Calculated properties

r²SCAN+rVV10 run on W2CrTe4Se2 (P3m1) finished: electronic DOS in a window of about ±0.2 eV centered on the Fermi energy = 0.350 states/eV per atom, near-E_F spin polarization = 57.38 %, highest spin moment of any atom = 2.838 μB
SCAN+rVV10 run on CaSnCl6 (R-3), on the lattice of CaTiCl6 finished: calculated electronic band gap = 3.36 eV
DFT-PBEsol run on YBiC3N6 (Cm) finished: orientationally averaged effective hole mass (harmonic average) = 0.334 mₑ, median photon energy of the optical transitions = 5.159 eV
r²SCAN+D3(BJ) run on laitakarite (Bi4Se3) (R-3m), -2% biaxial strain parallel to (10-10) finished: average volume per atom = 29.9 Å³ per atom; vs expt.: unstrained Bi4Se3 (R-3m): volume 30.08 Å³/atom (diffraction)